First-principles data

formula & space group & case & method & remark & result & measured \\
\hline
LiZnSnSbO$_{6}$ & R3, #146 & - & r²SCAN & - & electronic permittivity by r2SCAN 3.86 & - \\
ScPt$_{6}$Zn (112) surface & P4/mmm, #123 & - & r²SCAN & on (112), O next to Sc, H to Pt and Sc & barrier to splitting adsorbed H2O in r2SCAN 0.47 eV; transition-state energy for splitting H2O in r2SCAN -0.54 eV; energy of H2O's fragments side by side in r2SCAN -1.26 eV & - \\
Ca$_{3}$PbSe$_{4}$ & I4/mmm, #139 & - & DD-r²SCANH with spin-orbit coupling & - & excess of the least direct gap over the band gap by DD-r2SCANH 0.00 eV & - \\
Sc3Pd4Ge & Im-3m & - & r²SCAN & - & formation energy -0.73 eV per atom & - \\
magnesium hexafluorostannate (MgSnF$_{6}$) & R$\bar{3}$, #148 & - & r²SCAN & - & electronic permittivity by r2SCAN 2.02 & - \\
LaMgPd$_{2}$Al & P4/nmm, #129 & - & r²SCAN & - & shear modulus 19 GPa; Young's modulus 54 GPa & - \\
KV$_{10}$S$_{4}$ & P4/mmm, #123 & - & r²SCAN & - & density 4.59 g/cm³; energy above competing phases 72 meV/atom; cohesive energy 4.63 eV/atom; states at Fermi level 0.75 per eV per atom & - \\
antiperovskite La$_{3}$SnN & - & - & r²SCAN & - & magnetic moment 0.00 μB per atom & - \\
LaAgSb$_{2}$ & P4/nmm, #129 & neutral La vacancy (V$_\text{La}$) & r²SCAN & - & change of the net moment by a vacancy 0.00 μB & - \\
BaGa4O7 & C2/c & (11-1) surface & r²SCAN & perhaps lowered by a distortion & surface energy 1.07 J/m² & - \\
CsCl-type LaZn & Pm$\bar{3}$m, #221 & - & r²SCAN & - & density 6.42 g/cm³; energy above competing phases -8 meV/atom; cohesive energy 3.03 eV/atom; states at Fermi level 0.98 per eV per atom & - \\
VNi$_{12}$CuZn$_{2}$ (001) surface & P4/mmm, #123 & - & r²SCAN & - & surface energy 2.20 J/m² & - \\
BaLaBeO$_{3}$F & C2/m, #12 & - & r²SCAN+rVV10 & - & formation energy -3.32 eV per atom & - \\
CuAsTe & Pnma, #62 & compare: mixture & GGA-PBEsol & - & volume in PBEsol 24.13 Å³ per atom; formation energy in PBEsol 0.000 eV per atom & - \\
Ca$_{2}$Sc$_{2}$O$_{5}$ (100) surface & Pnma, #62 & - & r²SCAN+rVV10 & - & surface energy 1.58 J/m² & - \\
NaYS$_{4}$ & P4/nbm, #125 & - & HSE & - & theoretical least direct gap 2.67 eV; theoretical band gap with spin-orbit coupling 1.88 eV & - \\
V$_{7}$SiO$_{20}$ & P$\bar{1}$, #2 & - & r²SCAN+U & - & bulk modulus 28 GPa & - \\
Ba$_{3}$SnS$_{5}$ (100) surface & I4/mcm, #140 & - & r²SCAN & - & surface energy 0.47 J/m² & - \\
TaSiAs (001) surface & P4/nmm, #129 & slab: large & RPBE & - & adsorption energy of NH3 by RPBE -0.12 eV & - \\
Ta$_{2}$ReN & R$\bar{3}$m, #166 & - & r²SCAN & - & formation energy -0.61 eV per atom & - \\
cobalt diantimonide (CoSb$_{2}$) & P2$_{1}$2$_{1}$2, #18 & (110) facet, non-spin-polarized & r²SCAN & - & surface energy 1.11 J/m² & - \\
chalcopyrite silver aluminium diselenide & - & - & r²SCAN+rVV10 & - & mean surface energy of the equilibrium shape 0.55 J/m²; share of the equilibrium shape on its main form of face 49 %; flatness of the equilibrium shape 1; elongation of the equilibrium shape 1.19; sphericity of the equilibrium shape 0.92; formation energy of a 5 nm particle -0.605 eV per atom & - \\
Ni$_{2}$AlSi & P2$_{1}$, #4 & - & r²SCAN & - & shear modulus 79 GPa; Young's modulus 209 GPa & - \\
Mg$_{11}$RuW$_{12}$O$_{48}$ & P2, #3 & - & r²SCAN with spin-orbit coupling & - & spin splitting at the conduction edge in r2SCAN 68 meV; linear coefficient of the conduction edge's spin splitting in r2SCAN 0.35 eV Å; share of Rashba's pattern in the conduction edge's spins in r2SCAN 46 %; share of the conduction edge's spins on one axis in r2SCAN 100 %; overall share of the conduction edge's spins on one axis in r2SCAN 100 %; valley splitting of the valence edge in r2SCAN 0.000 meV & - \\
MgSc$_{2}$O$_{4}$ & Fd$\bar{3}$m, #227 & La replacing Mg (La$_\text{Mg}$) & a hydrogen-like model (on r²SCAN's band mass) & a hydrogen-like estimate & La's donor level below the conduction-band bottom, by HSE06 0.07 eV; defect's deepest level by HSE06, from the nearer band edge 0.07 eV & - \\
bismuth orthoarsenate (BiAsO$_{4}$) & I4$_{1}$/amd, #141 & - & r²SCAN+rVV10 & - & theoretical band gap 4.03 eV & - \\
Fe2Pd2PtAl & P2/m & (111) surface & r²SCAN & - & surface energy 1.64 J/m² & - \\
DyHf15C16 & Im-3m & - & r²SCAN & 4f moments left out & magnetic moment 0.00 μB per atom & - \\
Cu$_{3}$Sn & P6$_{3}$/mmc, #194 & - & r²SCAN & - & shear modulus 47 GPa; Young's modulus 126 GPa & Cu3Sn (Pmmn): shear modulus = 46.7 GPa (ultrasonic pulse-echo); Cu3Sn (phase not stated): Young's modulus = 133 GPa (296 K) \\
cristobalite-type boron arsenate & - & - & G0W0@r²SCAN (with r²SCAN's spin-orbit coupling added) & - & theoretical least direct gap by G0W0 with spin-orbit coupling 8.72 eV; theoretical excess of the least direct gap over the band gap by G0W0 with spin-orbit coupling 0.42 eV & - \\
Sn$_{4}$SF$_{6}$ & R3, #146 & - & optB86b-vdW & - & density 4.89 g/cm³; energy above competing phases 51 meV/atom & - \\
SrCaSn$_{6}$ & R$\bar{3}$m, #166 & - & r²SCAN & - & magnetic moment 0.00 μB per atom & - \\